First-principles data

AsCd₂Cl [No. 166] | PET-OMat-S (machine-learned potential) | average volume per atom: 24.7 Å³ per atom
LuMg₈Rb₂Sb₈Y [No. 12] | PET-OMAD-S (machine-learned potential) | average volume per atom: 28.9 Å³ per atom
N₃NbTa₅ [No. 8], (001) biaxial strain, ε = +1% | DFT (PBE) | average volume per atom: 13.6 Å³ per atom
HfCu3O4 [P2/m], at 1.5 GPa | WC | average volume per atom: 12.1 Å³ per atom
CdAlGaS4 [I-4], -1% biaxial strain in the (110) plane | rev-vdW-DF2 | average volume per atom: 22.4 Å³ per atom
C₂ErZr [No. 166] | DFT (r2SCAN) | average volume per atom: 14.1 Å³ per atom
GeSi₅ [No. 156] | SevenNet-l3i5 (machine-learned potential) | average volume per atom: 20.9 Å³ per atom
HgCdSSe [P3m1] | WC | average volume per atom: 27.4 Å³ per atom
STeW [No. 187], 1.5 GPa | DFT-LDA | average volume per atom: 19.8 Å³ per atom
ZrSi2-type hafnium disilicide | DFT-LDA | average volume per atom: 15.6 Å³ per atom; vs observed: volume = 16.23 Å³/atom (diffraction)
KS₂Y [No. 166] | WC | average volume per atom: 25.2 Å³ per atom; vs observed: volume = 25.54 Å³/atom (293 K, diffraction)
ordered W₀.₂₅Mo₀.₇₅Se₂ [No. 6] | PBE+D3(BJ) | average volume per atom: 20.1 Å³ per atom
CsCl-type CuPd, (001) biaxial strain, ε = -2% | AM05 | average volume per atom: 12.8 Å³ per atom; vs observed: unstrained CuPd (Pm-3m): volume = 13.34 Å³/atom (diffraction)
TiSiC2 [P3m1], P3m1 order with 12% unlike pairs | PET-OMAD-S (machine-learned potential) | average volume per atom: 11.6 Å³ per atom
GeSi2O6 [C222], -2.4% biaxial strain in the (001) plane | CHGNet 0.3.0 (machine-learned potential) | average volume per atom: 14.7 Å³ per atom
Al₁₅Er₄Gd [No. 166] | PBE+U | average volume per atom: 19.2 Å³ per atom
MnRuCo2Pb2 [P-3m1], -0.75% uniaxial strain along [1-100] | DFT (PBE) | average volume per atom: 15.9 Å³ per atom
MgZn3O4 [P3m1], +0.5% biaxial strain in the (0001) plane | DFT (PBE) | average volume per atom: 12.4 Å³ per atom
AuPd₅Sn₂ [No. 38], 8 GPa | DFT (PBEsol) | average volume per atom: 15.4 Å³ per atom
AlN₅Sc₂Y₂ [No. 160] | DFT (PBEsol) | average volume per atom: 11.8 Å³ per atom
BaS [Pm-3m] | DFT (PBEsol) | average volume per atom: 27.0 Å³ per atom; vs observed: BaS (Fm-3m): volume = 32.58 Å³/atom (diffraction)
Ga₂InMn₃Ni₆ [No. 164], (0001) biaxial strain, ε = +1.2% | DFT (PBE) | average volume per atom: 13.0 Å³ per atom
ordered AuGa₀.₅Al₁.₅ [No. 47], 9 GPa | DFT (PBE) | average volume per atom: 17.7 Å³ per atom
LuO₈ScTa₂ [No. 3] | DFT (PBEsol) | average volume per atom: 11.9 Å³ per atom
Cd3Mg3SSe5 [P3m1] | PBE+D3 | average volume per atom: 26.7 Å³ per atom
TiSi2O6 [C2], -1% biaxial strain in the (100) plane | PET-OMAD-S (machine-learned potential) | average volume per atom: 14.6 Å³ per atom
ordered InAs₀.₇₅P₀.₂₅ [No. 215] | DFT (PBE) | average volume per atom: 29.1 Å³ per atom
NbTi [No. 166] | PET-OMat-S (machine-learned potential) | average volume per atom: 18.1 Å³ per atom
PbSi4C5 [R3m], -2.4% biaxial strain in the (0001) plane | PET-OMat-S (machine-learned potential) | average volume per atom: 11.4 Å³ per atom
ordered Hf₀.₅Ti₀.₅O₂ [No. 166] | LAK | average volume per atom: 10.2 Å³ per atom
CGe₂SnZr₂ [No. 119] | LAK | average volume per atom: 24.8 Å³ per atom
lanthanum cobaltite [No. 74], (010) biaxial strain, ε = -4.5% | DFT (PBEsol) | average volume per atom: 10.6 Å³ per atom; vs observed: unstrained LaCoO3 (Pm-3m): volume = 11.15 Å³/atom (diffraction)